intermetallic Co₄Mo₃ (I4/mmm, #139) by EAM (force field) (remark: doubtful: it relaxed to a cell whose proportions differ from the given one's by over 8%; without LO-TO splitting) => highest-frequency Γ mode without LO–TO splitting 248 cm^-1
lithium magnesium bromide (Li₂MgBr₄) (Cmmm, #65), +0.8% strain applied along the [010] axis by SevenNet-0 (machine-learned potential) => V/N 24.4 A^3/atom
Ruddlesden–Popper O₇Sr₃Ti₂ (I4/mmm, #139), -3% (110) biaxial strain by r2SCAN meta-GGA => strain perpendicular to the (110) plane 1.967 %
cerium iron germanide (Ce₂FeGe₄) (Amm2, #38), +2% strain applied along the [100] axis by DFT (PBEsol) => net spin moment 0.13 μB/atom
Al₂Ga₃P₄Sb (Imm2, #44), under biaxial strain of +4.5% in the (001) plane, other dimensions fixed by GW (G0W0@r2SCAN) => computed VBM–CBM gap 1.51 eV
K5AgO2Se (P4/mmm), +2% uniaxial strain along [001] by HSE06 hybrid DFT => lattice parameter a 5.247 Å, lattice parameter c 9.454 Å, mass per unit volume 2.643 g/cm^3, mean nearest-neighbour distance 2.542 Å, minimum first-shell coordination distance d_min of O 2.022 Å, longest O bond length in the first coordination shell 2.022 Å
intermetallic Ag₄Co (Ibam, #72), +1.5% strain applied along the [100] axis by r2SCAN meta-GGA => net spin moment 0.38 μB/atom
Ba3MgTa2Se9 (P-3m1) by r2SCAN meta-GGA (remark: doubtful: the gap is so narrow that the bands may be inverted) => conduction-band effective mass 0.23 m_e
H₄MnNP₃S₆ (R3, #146) by PET-OMat-S (machine-learned potential) => E_f -0.33 eV atom⁻¹
C₆H₆N₄O₂ (P-1, #2), -3% (001) biaxial strain by HISS => computed Eg (direct) 4.724 eV, harmonic average of the effective mass of holes over crystal directions 4.724 m_e
intermetallic MnAlSn (P4/nmm, #129), up-down-up-down spin configuration by DFT-LDA => largest local spin magnetic moment μ_spin 0.281 μB
CZGSe (Cu₂ZnGeSe₄) (Aem2, #39) by TM (remark: doubtful: it includes the strain energy of another functional's geometry) => E_f -0.26 eV atom⁻¹
intermetallic V₄Re₃ (I4/mmm, #139) by PET-OMAD-S (machine-learned potential) => E_f -0.29 eV atom⁻¹
Mg₂S₄Si (P-3m1, #164), -2% strain applied along the [11-20] axis by r2SCAN meta-GGA => V/N 19.7 A^3/atom
C₂₀H₈N₂S₄ (P2₁, #4), at a pressure of 1.5 GPa by HSE06+D3(BJ) => V/N 10.8 A^3/atom; vs observed: C20H8N2S4 (P21) at ambient pressure: volume = 12.16 Å³/atom (298 K, diffraction)
In3AlNAs3 (P3m1), -1.2% biaxial strain in the (0001) plane by DFT (PBEsol) => V/N 23.0 A^3/atom
As₅SY₆ (C2/m, #12), +3% (001) biaxial strain by r2SCAN meta-GGA => DOS near EF (about ±0.4 eV) 0.172 states/eV per atom, E_strained − E_unstrained 20.31 meV atom⁻¹, average in-plane normal stress (+ tensile, − compressive) 4.403 GPa
rubidium erbium sulfide (RbErS₂) (P6₃/mmc, #194) by PET-OMat-S (machine-learned potential) (remark: without LO-TO splitting) => highest-frequency Γ mode without LO–TO splitting 280 cm^-1
caesium hexafluoromanganate(IV) (Cs₂MnF₆) (P-3m1, #164) by r2SCAN meta-GGA => largest local spin magnetic moment μ_spin 2.782 μB, median optical transition energy E_med 12.23 eV
TiMnFe2Ir2Al2 (I-4) by rMS-RPBEl (remark: doubtful: it includes the strain energy of another functional's geometry) => energy difference ΔE with respect to the P-4m2 arrangement having 100% dissimilar-atom pairs 48.70 meV atom⁻¹
lanthanum silver silicide (La₂AgSi) (Fm-3m, #225) by optB86b-vdW (remark: doubtful: differences from other cells or methods may come from unequal k-meshes, smearings or other settings) => VRH shear modulus G 22.05 GPa, VRH-averaged elastic modulus E 59.26 GPa, single-crystal elastic constant C11 84.31 GPa, single-crystal elastic constant C12 52.58 GPa, single-crystal elastic constant C44 27.49 GPa
tantalum tungsten titanium carbide (Ta₃WTi₂C₆) (P-3m1, #164) by vdW-DF3-opt1 => E_f -0.70 eV atom⁻¹
intermetallic MnNi₂In₃ (P4/mmm, #123), at a pressure of 3 GPa by DFT (PBEsol) => net spin moment 0.00 μB/atom
Mn3Si4 (I4/mmm), no spin by DFT (PBEsol) => DOS near EF (about ±0.4 eV) 0.643 states/eV per atom, energy relative to the FM-initialized state -0.46 meV per Mn atom